SnPbSi4Ge6 in Pm / r2SCAN / enthalpy of formation 0.10 eV/atom
GeSiO4 in I41md / MACE-MPA-0 (machine-learned potential) / enthalpy of formation -2.27 eV/atom
ordered Hf0.8Zr0.2N in I4/mmm / PBEsol / enthalpy of formation -1.98 eV/atom
Si2P2S in Cmc2_1 / PBE (remark: doubtful: it includes the strain energy of another functional's geometry) / enthalpy of formation -0.25 eV/atom
ordered GaP0.5As0.5 in Pmc2_1 / MACE-MPA-0 (machine-learned potential) / enthalpy of formation -0.39 eV/atom
CsCl-type InRh / SCAN (remark: doubtful: it includes the strain energy of another functional's geometry) / enthalpy of formation -0.49 eV/atom
In3GaO6 in R3 / PBEsol (remark: doubtful: it includes the strain energy of another functional's geometry) / enthalpy of formation -1.68 eV/atom
Al2In2AuCo in R-3m / PET-OMat-S (machine-learned potential) / enthalpy of formation -0.23 eV/atom
CdLi4Na2Cl8 in I4/mmm / PBE+D3(BJ) (remark: doubtful: it includes the strain energy of another functional's geometry) / enthalpy of formation -1.77 eV/atom
MgGaInO4 in R3m / optB86b-vdW (remark: doubtful: it includes the strain energy of another functional's geometry) / enthalpy of formation -2.20 eV/atom
ordered Mg0.2Zn0.8Te in R3m / RPBE (remark: doubtful: it includes the strain energy of another functional's geometry) / enthalpy of formation -0.46 eV/atom
CsCl-type RuTi / PBE / enthalpy of formation -0.75 eV/atom [observed: formation enthalpy -154 kJ/mol (calorimetry)]
In3PAsSb in Imm2 / PBEsol / enthalpy of formation -0.14 eV/atom
GeTiO3 in R-3 / MACE-MPA-0 (machine-learned potential) (remark: doubtful: it includes the strain energy of another functional's geometry) / enthalpy of formation -2.42 eV/atom
In2SeS in P63mc / PBE+D3(BJ) / enthalpy of formation -0.52 eV/atom
Nb2TiHfO8 in Cm / PBEsol / enthalpy of formation -2.94 eV/atom